According to HSE06 hybrid DFT, Zn11Ni9Al2O22(OH)2 (C2/m, #12) (remark: the magnetic order is undecided) has a maximum local magnetic moment of 1.70 Bohr magnetons, a J_s of 0.16 T and an energy change from FM to the most stable non-FM ordering of -4 meV per magnetic atom.
According to r2SCAN meta-GGA, CrB2 (R-3m, #166) has a maximum local magnetic moment of 1.41 Bohr magnetons, a J_s of 0.00 T, an abs((N_↑ − N_↓)/(N_↑ + N_↓)) at E_F of 0.00 % and an energy change from FM to the most stable non-FM ordering of -69 meV per magnetic atom. As measured, CrB2 (hexagonal C32 (AlB2-type), P6/mmm) has an ordered moment of 0.5 μB (single crystal, for Cr, neutron scattering).
At the r2SCAN meta-GGA level, GdBeGe (P6_3/mmc, #194) shows a maximum local magnetic moment of 7.24 Bohr magnetons, a J_s of 1.61 T, an abs((N_↑ − N_↓)/(N_↑ + N_↓)) at E_F of 40 % and an energy change from FM to the most stable non-FM ordering of 33 meV per magnetic atom.
At the r²SCAN+U level, FeTi5Sn2O16 (C2/m, #12) shows a maximum local magnetic moment of 3.38 Bohr magnetons and an energy change from FM to the most stable non-FM ordering of -4.3 meV per magnetic atom.
According to r2SCAN meta-GGA, V2CuGa4 (P4/mbm, #127) has a maximum local magnetic moment of 1.59 Bohr magnetons, a J_s of 0.00 T, an abs((N_↑ − N_↓)/(N_↑ + N_↓)) at E_F of 0.00 % and an energy change from FM to the most stable non-FM ordering of -120 meV per magnetic atom.
At the r2SCAN meta-GGA level, Tl2Ni3Fe3Te6 (P-6, #174) shows a maximum local magnetic moment of 2.96 Bohr magnetons, a J_s of 0.00 T, an abs((N_↑ − N_↓)/(N_↑ + N_↓)) at E_F of 0.00 % and an energy change from FM to the most stable non-FM ordering of -83 meV per magnetic atom.
At the r2SCAN meta-GGA level, Ni2InRuO6 (R3) shows a maximum local magnetic moment of 1.50 Bohr magnetons and a J_s of 0.11 T.
At the r2SCAN meta-GGA level, NaV2O5 (Pmmn, #59) shows a maximum local magnetic moment of 0.36 Bohr magnetons and a J_s of 0.00 T.
At the OFR2 level, CoNi2 (P-3m1, #164) shows a maximum local magnetic moment of 1.79 Bohr magnetons, a J_s of 1.12 T, an abs((N_↑ − N_↓)/(N_↑ + N_↓)) at E_F of 71 % and an energy change from FM to the most stable non-FM ordering of 23 meV per magnetic atom.
At the r2SCAN meta-GGA level, TbZr2Co9 (R-3m, #166) (remark: 4f moments left out) shows a maximum local magnetic moment of 1.78 Bohr magnetons, a J_s of 0.81 T, an abs((N_↑ − N_↓)/(N_↑ + N_↓)) at E_F of 51 % and an energy change from FM to the most stable non-FM ordering of 53 meV per magnetic atom.
At the SCAN level, K2Ti5O10 (Cmcm, #63) (remark: the magnetic order is undecided) shows a maximum local magnetic moment of 0.39 Bohr magnetons, a J_s of 0.10 T, an abs((N_↑ − N_↓)/(N_↑ + N_↓)) at E_F of 99 % and an energy change from FM to the most stable non-FM ordering of 0.0 meV per magnetic atom.
According to r²SCAN+U, MgNb7V7AsO32 (P1, #1) has a maximum local magnetic moment of 1.45 Bohr magnetons, a J_s of 0.00 T and an energy change from FM to the most stable non-FM ordering of -4 meV per magnetic atom.
According to r2SCAN meta-GGA, LiZr2Zn3 (P4_332, #212) has a maximum local magnetic moment of 0.74 Bohr magnetons, a J_s of 0.27 T, an abs((N_↑ − N_↓)/(N_↑ + N_↓)) at E_F of 6 % and an energy change from FM to the most stable non-FM ordering of 71 meV per magnetic atom.
According to r²SCAN+U, Ca2Co3O8 (P2/c, #13) has a maximum local magnetic moment of 0.82 Bohr magnetons, a J_s of 0.00 T and an energy change from FM to the most stable non-FM ordering of -5 meV per magnetic atom.
At the r²SCAN+U level, K3NaFeWO8 (P3m1, #156) shows a maximum local magnetic moment of 1.43 Bohr magnetons, a J_s of 0.00 T and an energy change from FM to the most stable non-FM ordering of -1 meV per magnetic atom.
At the r2SCAN meta-GGA level, LaCo2Al3 (P6/mmm, #191) (remark: the magnetic order is undecided) shows a maximum local magnetic moment of 1.40 Bohr magnetons, a J_s of 0.32 T and an abs((N_↑ − N_↓)/(N_↑ + N_↓)) at E_F of 37 %.
According to r2SCAN meta-GGA, GdLu7Mo12O48 (P1, #1) (remark: the magnetic order is undecided) has a maximum local magnetic moment of 6.85 Bohr magnetons, a J_s of 0.07 T and an energy change from FM to the most stable non-FM ordering of 0.0 meV per magnetic atom.
According to r2SCAN meta-GGA, Co3PtCu2 (P-3m1, #164) (remark: the magnetic order is undecided) has a maximum local magnetic moment of 2.06 Bohr magnetons, a J_s of 0.98 T, an abs((N_↑ − N_↓)/(N_↑ + N_↓)) at E_F of 46 % and an energy change from FM to the most stable non-FM ordering of 1 meV per magnetic atom.
According to r²SCAN+rVV10, Mg3Mn2(CN2)5 (C2/m) has a maximum local magnetic moment of 4.16 Bohr magnetons, a J_s of 0.00 T and an energy change from FM to the most stable non-FM ordering of -41 meV per magnetic atom.
According to r2SCAN meta-GGA, Mn2Co3Ge (Cmmm, #65) has a maximum local magnetic moment of 3.30 Bohr magnetons, a J_s of 1.57 T, an abs((N_↑ − N_↓)/(N_↑ + N_↓)) at E_F of 34 % and an energy change from FM to the most stable non-FM ordering of 30 meV per magnetic atom.
According to r²SCAN+rVV10, CsGdIn7Ga3Te12 (I222, #23) (remark: the magnetic order is undecided) has a maximum local magnetic moment of 7.04 Bohr magnetons, a J_s of 0.10 T and an energy change from FM to the most stable non-FM ordering of -3 meV per magnetic atom.
At the HSE06 hybrid DFT level, La7MgMn4Fe3O24 (R3) shows a maximum local magnetic moment of 3.90 Bohr magnetons and a J_s of 0.00 T.
According to r2SCAN meta-GGA, Zr24IrO47 (P1, #1) has a maximum local magnetic moment of 0.37 Bohr magnetons, a J_s of 0.00 T and an energy change from FM to the most stable non-FM ordering of -2 meV per magnetic atom.
According to r2SCAN meta-GGA, MnGe2O6 (P4_2/mnm, #136) has a maximum local magnetic moment of 2.48 Bohr magnetons, a J_s of 0.00 T and an energy change from FM to the most stable non-FM ordering of -1 meV per magnetic atom.
At the r²SCAN+rVV10 level, Cs2Co6Ni9In13Sb4 (R-3m) (remark: the magnetic order is undecided) shows a maximum local magnetic moment of 1.24 Bohr magnetons, a J_s of 0.12 T, an abs((N_↑ − N_↓)/(N_↑ + N_↓)) at E_F of 16 % and an energy change from FM to the most stable non-FM ordering of 0.0 meV per magnetic atom.
At the r2SCAN meta-GGA level, RePt6Ge (Fm-3m, #225) shows a maximum local magnetic moment of 1.23 Bohr magnetons, a J_s of 0.00 T, an abs((N_↑ − N_↓)/(N_↑ + N_↓)) at E_F of 0.00 % and an energy change from FM to the most stable non-FM ordering of -5.6 meV per magnetic atom.
According to r2SCAN meta-GGA, SrFe7Sc15InS32 (Cm, #8) has a maximum local magnetic moment of 3.37 Bohr magnetons, a J_s of 0.04 T and an energy change from FM to the most stable non-FM ordering of -10 meV per magnetic atom.
At the r2SCAN meta-GGA level, Zr4VN (C2/c, #15) shows a maximum local magnetic moment of 1.13 Bohr magnetons, a J_s of 0.00 T, an abs((N_↑ − N_↓)/(N_↑ + N_↓)) at E_F of 0.00 % and an energy change from FM to the most stable non-FM ordering of -35 meV per magnetic atom.
At the r²SCAN+U+rVV10 level, Cu2TaO4Cl (P-1, #2) shows a maximum local magnetic moment of 0.69 Bohr magnetons, a J_s of 0.00 T and an energy change from FM to the most stable non-FM ordering of -10.1 meV per magnetic atom.
According to HSE06 hybrid DFT, tapiolite-(Mn) (MnTa2O6) has a maximum local magnetic moment of 4.22 Bohr magnetons, a J_s of 0.00 T and an energy change from FM to the most stable non-FM ordering of -4 meV per magnetic atom.
At the r²SCAN+rVV10 level, Ga2CrS4 (C2/m, #12) (remark: the magnetic order is undecided) shows a maximum local magnetic moment of 3.27 Bohr magnetons and a J_s of 0.00 T.
At the r²SCAN+rVV10 level, NaTi5O4 (R-3m, #166) shows a maximum local magnetic moment of 0.74 Bohr magnetons, a J_s of 0.00 T, an abs((N_↑ − N_↓)/(N_↑ + N_↓)) at E_F of 0.00 % and an energy change from FM to the most stable non-FM ordering of -35 meV per magnetic atom.